Computed values

Crystal & Space group & measured & Functional & Remark & Result \\
\hline
tetragonal LiCa$_{10}$La & P4/mmm, no. 123 & - & r2SCAN & - & largest atomic moment 0.56 μB; magnetisation 0.03 T; size of the spin polarisation at Fermi level 2 %; lead of parallel spins over the best other order 0.0 meV per magnetic atom \\
monoclinic NaSr$_2$OsO$_6$ & P2$_1$/c, no. 14 & - & r2SCAN & - & largest atomic moment 0.42 μB; magnetisation 0.09 T; size of the spin polarisation at Fermi level 100 %; lead of parallel spins over the best other order 6 meV per magnetic atom \\
trigonal Ti$_2$O$_2$N & P$\bar{3}$m1, no. 164 & - & r2SCAN+rVV10 & the magnetic order is undecided & largest atomic moment 0.18 μB; magnetisation 0.13 T; size of the spin polarisation at Fermi level 10 %; lead of parallel spins over the best other order 0.0 meV per magnetic atom \\
trigonal Mn$_2$AsCl & P$\bar{3}$m1, no. 164 & - & r2SCAN+U+rVV10 & - & largest atomic moment 4.30 μB; magnetisation 0.00 T; size of the spin polarisation at Fermi level 0.0 %; lead of parallel spins over the best other order -105.3 meV per magnetic atom \\
monoclinic Pd$_2$(OH)F$_3$ & P2$_1$, no. 4 & - & r2SCAN & - & largest atomic moment 1.31 μB; magnetisation 0.00 T; lead of parallel spins over the best other order -110 meV per magnetic atom \\
tetragonal CaFe$_2$P$_4$ & I4/mmm, no. 139 & - & r2SCAN & - & largest atomic moment 1.06 μB; magnetisation 0.21 T; size of the spin polarisation at Fermi level 50 %; lead of parallel spins over the best other order 8 meV per magnetic atom \\
tetragonal Ce$_2$RhPt$_4$Si$_3$ & P4/nmm, no. 129 & - & r2SCAN & the magnetic order is undecided & largest atomic moment 0.89 μB; magnetisation 0.04 T; size of the spin polarisation at Fermi level 17 % \\
cubic KPbTaTcO$_6$ & F$\bar{4}$3m, no. 216 & - & r2SCAN & - & largest atomic moment 1.59 μB; magnetisation 0.00 T; lead of parallel spins over the best other order -114 meV per magnetic atom \\
rhombohedral K$_3$Mn$_2$F$_9$ & R3m, no. 160 & - & r2SCAN+U & - & largest atomic moment 3.98 μB; magnetisation 0.43 T; lead of parallel spins over the best other order 0.0 meV per magnetic atom \\
ordered GdBr0.5Cl1.5 & P3m1, trigonal & - & r2SCAN+rVV10 & the magnetic order is undecided & largest atomic moment 7.30 μB; magnetisation 1.16 T; lead of parallel spins over the best other order 0.0 meV per magnetic atom \\
CrNbVO6 & Pna21 & - & r2SCAN+U & the magnetic order is undecided & largest atomic moment 2.40 μB; magnetisation 0.00 T; lead of parallel spins over the best other order 0.0 meV per magnetic atom \\
tetragonal Cs$_{10}$Ag$_5$F$_{16}$ & I4/m, no. 87 & - & r2SCAN & the magnetic order is undecided & largest atomic moment 0.49 μB; magnetisation 0.02 T; lead of parallel spins over the best other order 0.0 meV per magnetic atom \\
trigonal TaTe$_2$ & P$\bar{3}$m1, no. 164 & - & r2SCAN+D4 & - & largest atomic moment 0.46 μB; magnetisation 0.00 T; size of the spin polarisation at Fermi level 0.0 %; lead of parallel spins over the best other order 0.0 meV per magnetic atom \\
tetragonal MnZn$_2$As$_2$ & I$\bar{4}$2m, no. 121 & - & r2SCAN+rVV10 & - & largest atomic moment 4.16 μB; magnetisation 0.00 T; lead of parallel spins over the best other order -132 meV per magnetic atom \\
monoclinic CsY$_5$CoI$_8$ & P2/m, no. 10 & - & r2SCAN & - & largest atomic moment 0.59 μB; magnetisation 0.00 T; lead of parallel spins over the best other order -30 meV per magnetic atom \\
monoclinic CoVO$_3$ & C2/m, no. 12 & - & r2SCAN+U & - & largest atomic moment 2.52 μB; magnetisation 0.00 T; lead of parallel spins over the best other order -19 meV per magnetic atom \\
tetragonal MnFe$_2$Sb$_3$O$_{12}$ & I4$_1$md, no. 109 & - & r2SCAN+U & - & largest atomic moment 3.99 μB; magnetisation 0.23 T; lead of parallel spins over the best other order -62 meV per magnetic atom \\
monoclinic BaCu$_3$V$_2$O$_8$(OH)$_2$ & C2/m, no. 12 & - & r2SCAN & - & largest atomic moment 0.68 μB; magnetisation 0.00 T; lead of parallel spins over the best other order -13 meV per magnetic atom \\
K2MnTe2 & Ibam & - & PBE & - & largest atomic moment 4.04 μB; magnetisation 0.00 T; lead of parallel spins over the best other order -199 meV per magnetic atom \\
LiLa2RuO6 & P21/c & ordered moment 2.2 μB (powder, for Ru, neutron diffraction) & PBEsol & - & largest atomic moment 1.38 μB; magnetisation 0.00 T; lead of parallel spins over the best other order -41 meV per magnetic atom \\
triclinic Fe$_2$B$_2$O$_5$ & P$\bar{1}$, no. 2 & - & r2SCAN & - & largest atomic moment 3.37 μB; magnetisation 0.00 T \\
EuIr5P3 & Cmcm & - & PBE & - & largest atomic moment 6.66 μB; magnetisation 0.00 T; size of the spin polarisation at Fermi level 0.0 %; lead of parallel spins over the best other order -7 meV per magnetic atom \\
hexagonal GdMn$_3$B$_2$ & P6/mmm, no. 191 & - & r2SCAN & - & largest atomic moment 7.28 μB; magnetisation 0.03 T; size of the spin polarisation at Fermi level 62 %; lead of parallel spins over the best other order -68 meV per magnetic atom \\
tetragonal CrSeCl & I4$_1$md, no. 109 & - & PBE & - & largest atomic moment 2.87 μB; magnetisation 0.52 T; lead of parallel spins over the best other order 36 meV per magnetic atom \\